{"formula": "hcp Ru", "case": "+2.25% biaxial strain in the (0001) plane", "xc": "PET-MAD-S 1.6 (machine-learned potential)", "energy relative to the unstrained cell [meV/atom]": 22.23, "mean in-plane stress, positive in tension [GPa]": 11.31}
{"formula": "half-Heusler FeSbTa", "xc": "DFT-r2SCAN", "volume [Å³/atom]": 17.3}
{"formula": "trigonal C₂SiTa", "sg": "#156", "case": "-3.6% uniaxial strain along [0001]", "xc": "DFT-PBEsol", "calculated band gap [eV]": 0.00}
{"formula": "Ga2AlAs3", "sg": "P3m1", "xc": "DFT (LDA)", "electron effective mass [m_e]": 0.05}
{"formula": "wurtzite InSb", "xc": "DFT-PBE", "density [g/cm³]": 5.382, "mean distance to the nearest neighbour [Å]": 2.870, "lattice constant a [Å]": 4.678, "lattice constant c [Å]": 7.702, "mean distance from the Sb site to its 4 nearest neighbours [Å]": 2.873, "measured": "InSb (P63mc): a = 4.571, c = 7.522 Å (nanostructure, X-ray diffraction); InSb (zincblende, F-43m): density = 5.7751 g/cm³ (300 K)"}
{"formula": "trigonal Ag₃BrI₂", "sg": "#164", "xc": "MACE-MPA-0 (machine-learned potential)", "formation energy [eV/atom]": -0.36}
{"formula": "3C-SiC", "sg": "F-43m", "case": "+3.6% uniaxial strain along [110], other dimensions held", "xc": "DFT-PBEsol", "energy relative to the unstrained cell [meV/atom]": 19.74, "uniaxial stress, positive in tension [GPa]": 16.39}
{"formula": "TiCoNiSi6", "sg": "P3m1", "case": "-1% uniaxial strain along [1-100]", "xc": "AM05", "energy relative to the unstrained cell [meV/atom]": 0.546, "uniaxial stress, positive in tension [GPa]": -1.465}
{"formula": "orthorhombic tridymite (SiO2)", "sg": "C2221", "case": "+4.5% uniaxial strain along [010], other dimensions held", "xc": "Tersoff (force field)", "energy relative to the unstrained cell [meV/atom]": 13.28, "uniaxial stress, positive in tension [GPa]": 6.050}
{"formula": "AlCl3", "case": "sheet, -2% biaxial strain in its plane", "xc": "HSE06@PBE", "calculated band gap [eV]": 7.06}
{"formula": "tetragonal Hf₃O₈Ti", "sg": "#115", "xc": "RPBE", "calculated band gap [eV]": 2.41}
{"formula": "TiO2", "sg": "P3221", "case": "+0.8% biaxial strain in the (0001) plane", "xc": "GFN1-xTB (tight binding)", "volume [Å³/atom]": 17.1, "measured": "unstrained TiO2 (P42/mnm): volume = 10.39 Å³/atom (diffraction)"}
{"formula": "CsCl-type GaIr", "xc": "RPBE", "formation energy [eV/atom]": -0.36, "measured": "formation enthalpy = -86.6 kJ/mol (298 K, direct synthesis calorimetry)"}
{"formula": "TlPbCl2Br", "sg": "Pmma", "xc": "DFT (LDA)", "lowest optical phonon at the zone centre (negative if imaginary) [cm⁻¹]": -42.41}
{"formula": "trigonal CuNiRu", "sg": "#156", "xc": "DFT-PBE", "volume [Å³/atom]": 12.4}
{"formula": "orthorhombic Co₂Mn₂N", "sg": "#65", "case": "+1.5% shear strain between [010] and [100]", "xc": "DFT-PBEsol", "remark": "doubtful: the cell may not be fully relaxed", "density of states within about 0.2 eV of the Fermi level [states/eV per atom]": 0.724, "spin polarisation near the Fermi level [%]": 38.85, "energy relative to the unstrained cell [meV/atom]": 0.667, "shear stress [GPa]": 1.464}